Within PBEsol+D3(BJ), rhombohedral Mg2SSe in R-3m, #166 (-1.2% (11-20) biaxial strain) (remark: without LO-TO splitting) is found to have a highest phonon wavenumber at q = 0 (without LO–TO splitting) of 367 cm-1.
Within LDA, tetragonal Sc2ZnSiO6 in I4/m, #87 is found to have a lowest q = 0 optical phonon frequency ν_opt (minus sign if imaginary) of -302.0 cm-1.
Within WC, zinc-blende AlAs in F-43m (+1.5% uniaxial strain along [111], other dimensions held) is found to have a calculated Eg (direct) of 1.689 eV. In experiments on unstrained AlAs (F-43m), the smallest direct gap is 3.0 eV (approximate).
Within HSE06, tetragonal TiO2 (titanium dioxide) in P4_2/nmc, #137 (using the ZrO2 cell parameters) is found to have a calculated band gap of 3.1 eV. In experiments on unstrained TiO2 (anatase, I41/amd), the band gap is 3.2 eV.
Within GW (G0W0 from PBE), layered hexagonal scandium nitride is found to have a calculated band gap of 1.4 eV. In experiments on ScN (Fm-3m), the band gap is 0.9 eV.
orthorhombic hafnium zirconium titanium oxide HfZrTi2O8 in Cmm2, #35 was studied in r2SCAN, where its lowest q = 0 optical phonon frequency ν_opt (minus sign if imaginary) equals 19.13 cm-1.
tetragonal Al5PAs4 in I-4, #82 ((001)-plane biaxial strain: -4.5%, cell clamped out of plane) was studied in PBEsol (remark: without LO-TO splitting), where its highest phonon wavenumber at q = 0 (without LO–TO splitting) equals 465 cm-1.
Within PBEsol, rhombohedral calcium lead fluoride CaPbF4 in R-3m, #166 (+2% (0001) biaxial strain) is found to have a static εr of 17.
Mg2ZnCl6 in C2/m (-1% biaxial strain in the (001) plane) was studied in PBE+D3(BJ), where its strain-induced change in total energy equals 1.463 meV per atom and its direction-averaged in-plane stress σip (positive for tension) equals -0.940 GPa.
Mg2CdZnO4 in Pm was studied in PBEsol, where its calculated band gap equals 1.1 eV.
cubic VN (vanadium nitride) in Fm-3m, #225 (using the NbN cell parameters) was studied in RPBE, where its net magnetization equals 0.7 Bohr magnetons per atom.
trigonal cadmium zinc oxide CdZnO2 in P3m1, #156 (-2% (0001) biaxial strain) was studied in PET-OMat-S (machine-learned potential) (remark: without LO-TO splitting), where its highest phonon wavenumber at q = 0 (without LO–TO splitting) equals 527 cm-1.
hexagonal Na3N (sodium nitride) in P6_3/mmc, #194 was studied in LDA (remark: doubtful: the cell is unstable against strain in DFT), where its elastic tensor component C44 equals 14.83 GPa and its νH equals 0.391.
Within HSE06@PBE, SrH2 in Pnma (on the lattice of BaH2) is found to have a calculated Eg (direct) of 4.798 eV.
Within r2SCAN, marcasite-type ruthenium diarsenide in Pnnm, #58 is found to have an electron effective mass m* of 0.77 m0.
tetragonal lead tin hafnium oxide Pb2SnHfO6 in P4/mmm, #123 was studied in PBE, where its mean atomic volume equals 14 Å^3/atom.
PbCsCl2Br perovskite in P4/mmm, #123 (-3% axial strain along [100] at fixed cross-section) was studied in PBE, where its calculated Eg (direct) equals 1.583 eV. Experimentally, unstrained PbCsCl2Br (alloy, Pnma) has a band gap of 2.88 eV.
triclinic NaMnO2 (sodium manganese dioxide) in P-1, #2 (-1% (001) biaxial strain) was studied in PBE, where its calculated band gap equals 1.6 eV.
Within PBEsol, trigonal magnesium cadmium zinc selenide MgCdZn8Se10 in P3m1, #156 (-1.5% (10-10) biaxial strain) is found to have an electron effective mass m* of 0.10 m0.
trigonal GeScSb3S7 in P3m1, #156 (-3% [0001] uniaxial strain) was studied in rVV10, where its a equals 3.930 Å, its c-axis length equals 20.91 Å, its crystallographic density Dx equals 4.199 g/cm³, its mean nearest-neighbour distance equals 2.682 Å, its shortest center-to-vertex distance in the S coordination polyhedron equals 2.536 Å and its longest S bond length in the first coordination shell equals 2.973 Å.
Within WC, a sheet of CrI2 is found to have a largest on-site spin moment of 3.686 μB.
monoclinic Ti4Si3Ge in P2/m, #10 was studied in PBEsol, where its a equals 4.284 Å, its b lattice parameter equals 3.614 Å, its c-axis length equals 7.539 Å, its crystallographic density Dx equals 4.966 g/cm³, its mean nearest-neighbour distance equals 2.599 Å and its β (conventional cell) equals 93.84 degrees.
orthorhombic gadolinium platinum silicide Gd4Pt7Si2 in Pbam, #55 was studied in PBE+U, where its a equals 6.982 Å, its b lattice parameter equals 17.07 Å and its c-axis length equals 4.128 Å.
Within BLYP, α-nickel(II) sulfide in P6_3/mmc, #194 (under +1.2% shear between [11-20] and [1-100]) is found to have a DOS within ~0.2 eV of EF of 0.722 states/eV per atom, a mean magnitude of the group velocity on the Fermi surface of 3.061 10⁵ m/s, a strain-induced change in total energy of 0.051 meV per atom and a shearing stress (τ) of 0.105 GPa.